Within PBEsol, CaAl2Si2-type BaMg2As2 (P-3m1) is found to have a C33 of 91.36 GPa, a C44 of 40.50 GPa, a Hill-averaged Poisson ratio of 0.213, a longitudinal sound velocity vl (polycrystalline) of 4.757 km s⁻¹, a transverse wave speed cT in a polycrystalline solid of 2.873 km s⁻¹ and a Debye characteristic temperature from elastic data of 317.3 K.
hexagonal diamond Si (P63/mmc) (at a pressure of 2 GPa) was studied in PBEsol, where its C33 equals 222.8 GPa, its C44 equals 46.93 GPa, its Hill-averaged Poisson ratio equals 0.251, its longitudinal sound velocity vl (polycrystalline) equals 8.789 km s⁻¹, its transverse wave speed cT in a polycrystalline solid equals 5.066 km s⁻¹ and its Debye characteristic temperature from elastic data equals 621.0 K. As measured, Si (Fd-3m) at ambient pressure has a Poisson's ratio of 0.28 (298 K), a longitudinal speed of sound of 8430 m/s, a transverse speed of sound of 5.32 km/s (298 K, quasi-isotropic) and a Debye temperature of 625 K (approximate value).
Within PBEsol, zircon-type LuPO4 (I41/amd) is found to have a C33 of 381.4 GPa, a C44 of 81.58 GPa, a Hill-averaged Poisson ratio of 0.301, a longitudinal sound velocity vl (polycrystalline) of 6.234 km s⁻¹, a transverse wave speed cT in a polycrystalline solid of 3.325 km s⁻¹ and a Debye characteristic temperature from elastic data of 490.7 K. Experiment gives it a C33 of 382 GPa (Brillouin scattering), a C44 of 84.6 GPa (Brillouin scattering), a Poisson's ratio of 0.31 (Hill average of elastic constants measured by Brillouin scattering), a longitudinal speed of sound of 6.396 km/s (single crystal, Hill average of earlier measured single-crystal elastic constants), a transverse speed of sound of 3.351 km/s (single crystal, Hill average of earlier measured single-crystal elastic constants) and a Debye temperature of 495 K (as a Hill average, from the elastic constants).
delafossite CuAlO2 (R-3m) was studied in PBEsol+D3, where its C33 equals 593.9 GPa, its C44 equals 22.99 GPa, its Hill-averaged Poisson ratio equals 0.328, its longitudinal sound velocity vl (polycrystalline) equals 7.371 km s⁻¹, its transverse wave speed cT in a polycrystalline solid equals 3.733 km s⁻¹ and its Debye characteristic temperature from elastic data equals 582.2 K.
Cd2STe (P-4m2) was studied in PBEsol, where its C33 equals 60.34 GPa, its C44 equals 19.50 GPa, its Hill-averaged Poisson ratio equals 0.364, its longitudinal sound velocity vl (polycrystalline) equals 3.579 km s⁻¹, its transverse wave speed cT in a polycrystalline solid equals 1.653 km s⁻¹ and its Debye characteristic temperature from elastic data equals 179.8 K.
Within PBEsol, W4Ti (R-3m) is found to have a C33 of 410.0 GPa, a C44 of 130.1 GPa, an orientationally averaged unscreened plasma frequency of 5.637 eV, a ħω_p,ab of 5.938 eV, an ωp ∥ c of 4.979 eV and an orientationally averaged ρλ figure of merit of 11.31 10⁻¹⁶ Ω m².
Within PBEsol, AlGaP2 (P-4m2) is found to have a C33 of 131.1 GPa, a C44 of 62.84 GPa, a Hill-averaged Poisson ratio of 0.259, a Vickers hardness predicted by an empirical model of 7.427 GPa, a longitudinal sound velocity vl (polycrystalline) of 6.830 km s⁻¹ and a transverse wave speed cT in a polycrystalline solid of 3.894 km s⁻¹.
akimotoite (MgSiO3) (R-3) (at a pressure of 9 GPa) was studied in PBEsol, where its C33 equals 403.4 GPa, its C44 equals 122.3 GPa, its Hill-averaged Poisson ratio equals 0.257, its longitudinal sound velocity vl (polycrystalline) equals 10.44 km s⁻¹, its transverse wave speed cT in a polycrystalline solid equals 5.969 km s⁻¹ and its Debye characteristic temperature from elastic data equals 968.4 K. In the lab, MgSiO3 (R-3) at ambient pressure shows a C33 of 368 GPa (single crystal, Brillouin spectroscopy at room conditions) and a Debye temperature of 943 K (from elastic constants, from the density and sound velocities measured by Weidner and Ito). In the lab, MgSiO3 (akimotoite, R-3) at ambient pressure shows a Poisson's ratio of 0.24. In the lab, MgSiO3 (ilmenite structure, R-3) at ambient pressure shows a C44 of 106 GPa (298 K). In the lab, MgSiO3 (ilmenite, R-3) shows a longitudinal speed of sound of 10.11 km/s (298 K, isotropic aggregate (VRH)). In the lab, MgSiO3 (ilmenite, R-3) at ambient pressure shows a transverse speed of sound of 5.89 km/s (298 K, isotropic average from elastic moduli).
Within PBEsol, CaPt5 (P6/mmm) is found to have a C33 of 404.9 GPa, a C44 of 79.13 GPa, a Hill-averaged Poisson ratio of 0.309, a longitudinal sound velocity vl (polycrystalline) of 4.404 km s⁻¹, a transverse wave speed cT in a polycrystalline solid of 2.314 km s⁻¹ and a Debye characteristic temperature from elastic data of 295.0 K.
Within PBEsol, InAlN2 (P3m1) is found to have a C33 of 332.7 GPa, a C44 of 62.08 GPa, a Hill-averaged Poisson ratio of 0.297, a Vickers hardness predicted by an empirical model of 11.44 GPa, a longitudinal sound velocity vl (polycrystalline) of 6.938 km s⁻¹ and a transverse wave speed cT in a polycrystalline solid of 3.725 km s⁻¹.
RuNiSi4 (P4/mmm) was studied in r2SCAN, where its C33 equals 233.6 GPa, its C44 equals 81.71 GPa, its orientationally averaged unscreened plasma frequency equals 5.250 eV, its ħω_p,ab equals 5.546 eV, its ωp ∥ c equals 4.602 eV and its orientationally averaged ρλ figure of merit equals 12.87 10⁻¹⁶ Ω m².
Within PBEsol, Nb2CAs MAX phase (P63/mmc) is found to have a C33 of 361.9 GPa, a C44 of 183.6 GPa, a Hill-averaged Poisson ratio of 0.252, a longitudinal sound velocity vl (polycrystalline) of 7.040 km s⁻¹, a transverse wave speed cT in a polycrystalline solid of 4.052 km s⁻¹ and a Debye characteristic temperature from elastic data of 555.5 K. In the lab, it shows a Debye temperature of 520 K (211 MAX phase, calorimetric).
Sr2NCl (R-3m) was studied in PBEsol, where its C33 equals 92.99 GPa, its C44 equals 30.11 GPa, its Hill-averaged Poisson ratio equals 0.249, its longitudinal sound velocity vl (polycrystalline) equals 4.799 km s⁻¹, its transverse wave speed cT in a polycrystalline solid equals 2.772 km s⁻¹ and its Debye characteristic temperature from elastic data equals 325.4 K.
rutile WO2 (P42/mnm) was studied in PBEsol, where its C33 equals 543.6 GPa, its C44 equals 153.5 GPa, its maximum zone-centre vibrational frequency of the computational cell equals 746.0 cm⁻¹ and its Hill-averaged Poisson ratio equals 0.286.
Within r2SCAN, WNbGeSi3 (P4mm) is found to have a C33 of 445.6 GPa, a C44 of 199.3 GPa, a Hill-averaged Poisson ratio of 0.171, a longitudinal sound velocity vl (polycrystalline) of 7.050 km s⁻¹, a transverse wave speed cT in a polycrystalline solid of 4.441 km s⁻¹ and a Debye characteristic temperature from elastic data of 598.5 K.
Within PBEsol, AlBP2 (P-4m2) is found to have a C33 of 238.1 GPa, a C44 of 87.70 GPa, a Hill-averaged Poisson ratio of 0.235, a Vickers hardness predicted by an empirical model of 11.26 GPa, a longitudinal sound velocity vl (polycrystalline) of 9.030 km s⁻¹ and a transverse wave speed cT in a polycrystalline solid of 5.318 km s⁻¹.